According to HSE12s+SOC, a (100) surface slab of Pd4Au5 (parent-cubic {110} orientation, thickness of about 8 Å, with replacement of the outermost gold by silver) has a calculated band gap of 0.00 eV.

At the DFT-LDA level, an isolated sheet of rhombohedral SiP (R3m, no. 160) (2 layers thick) shows a calculated band gap of 0.88 eV. In the lab, bulk SiP (Cmc21) shows a band gap of 1.71 eV.

At the HISS level, monoclinic La2NSeF(110) (C2/m, no. 12) (d_slab = 15.1 Å) shows a calculated band gap of 3.37 eV.

At the DFT (PBEsol) level, monoclinic La3Cu2Zn7(100) (C2/m, no. 12) (d_slab = 13.2 Å) shows a calculated band gap of 0.00 eV.

At the HISS level, trigonal BeZn2SeTe2(11-20) (P3m1, no. 156) (d_slab = 10.2 Å) shows a calculated band gap of 3.02 eV.

At the HSE06 hybrid DFT level, orthorhombic Pd4Sn(100) (Fdd2, no. 43) (d_slab = 9.6 Å) shows a calculated band gap of 0.00 eV.

At the DFT (PBEsol) level, the (100) surface of LaCuIn3 (I4mm) (6.8 Å film) shows a calculated band gap of 0.00 eV.

At the rev-vdW-DF2 level, orthorhombic LaTaN2O(110) (Pmc2_1, no. 26) (d_slab = 9.9 Å) shows a calculated band gap of 1.87 eV. In experiments on bulk LaTaN2O (alloy, C2/m), the band gap is 1.9 eV (optical measurement).

At the DFT (PBEsol) level, orthorhombic BaLaSi2(100) (Cmcm, no. 63) (d_slab = 6.8 Å) shows a calculated band gap of 0.00 eV.

At the HSEsol level, orthorhombic Nb4N3 (Fmmm, no. 69) shows a calculated band gap of 0.00 eV. Experiment gives Nb4N3 (tetragonal, I4/mmm) a band gap of 0 eV (a metal, no gap).

According to HSE06 hybrid DFT, the (001) surface of LaCoAl (P21/c) (10.1 Å film) has a calculated band gap of 0.00 eV.

At the HISS+SOC level, monoclinic Bi2InS4I(010) (C2/m, no. 12) (d_slab = 5.9 Å) shows a calculated band gap of 1.61 eV.

At the HISS level, tetragonal AgZn2GaS4(100) (I-42m, no. 121) (d_slab = 11.0 Å) shows a calculated band gap of 2.90 eV.

At the HSE06 hybrid DFT level, the (101) surface of Nb5Ir4Pd (P4/mmm) (5.6 Å film) shows a calculated band gap of 0.00 eV.

According to HISS+SOC, the (11-20) surface of YHfP2 (R-3m) (5.7 Å film) has a calculated band gap of 0.00 eV.

According to HSE06 hybrid DFT, monoclinic MgSnP2O8 (C2/m, no. 12) has a calculated band gap of 4.93 eV.

At the HSE06 hybrid DFT level, monoclinic YWO4(010) (C2/c, no. 15) (d_slab = 5.5 Å) (remark: doubtful: the cell's symmetry or starting geometry may have kept it from a lower structure) shows a calculated band gap of 0.00 eV.

According to DFT (PBEsol), the (10-10) surface of Cd3S2Se (P63mc) (10.9 Å film) has a calculated band gap of 1.21 eV.

According to evGW0@r2SCAN, monoclinic Rb2SrZn2S4 (C2/m, no. 12) has a calculated band gap of 4.02 eV.

At the HSE06 hybrid DFT level, hexagonal Nb2RhAl3 (P6_3/mmc, no. 194) shows a calculated band gap of 0.00 eV.

At the DFT-LDA level, trigonal Al2Se3 (P3m1, no. 156) shows a calculated band gap of 1.22 eV. Experimentally, Al2Se3 (defect wurtzite, P63mc) has a band gap of 3.1 eV (300 K).

At the HSE12+SOC level, trigonal Ni2AuSn2(11-20) (P3m1, no. 156) (d_slab = 8.5 Å) shows a calculated band gap of 0.00 eV.

At the HSE06 hybrid DFT level, orthorhombic AgCuIn2Bi2(110) (F222, no. 22) (d_slab = 9.7 Å) shows a calculated band gap of 0.00 eV.

According to HSE06 hybrid DFT, the (101) surface of Sc3PdGa2 (P4/mmm) (12.6 Å film) has a calculated band gap of 0.00 eV.

According to optB88-vdW, orthorhombic Ba2CaF6 (Immm, no. 71) has a calculated band gap of 6.59 eV.

At the CAM-B3LYP level, HfZr2TiS4O4 (C2) shows a calculated band gap of 4.11 eV.

At the PBEsol+D3(BJ) level, monoclinic SrBiO2Br(010) (P2_1/m, no. 11) (d_slab = 6.4 Å) (remark: doubtful: the cell's symmetry or starting geometry may have kept it from a lower structure) shows a calculated band gap of 3.20 eV.

According to PBEsol+DMFT, VCoSi (R-3m) has a calculated band gap of 0.00 eV.

According to DFT (PBEsol), orthorhombic MgZn2S3(100) (Cmc2_1, no. 36) (d_slab = 17.4 Å) has a calculated band gap of 2.76 eV.

According to HSE06 hybrid DFT, tetragonal BaGa2Ge2(100) (I4/mmm, no. 139) (d_slab = 13.4 Å) has a calculated band gap of 0.00 eV.

According to rMS-RPBEl, the (010) surface of In3SbS6 (P21/m) (5.8 Å film) has a calculated band gap of 1.01 eV.

At the HSE06 hybrid DFT level, tetragonal CaRh2Ge2(100) (I4/mmm, no. 139) (d_slab = 6.2 Å) shows a calculated band gap of 0.00 eV.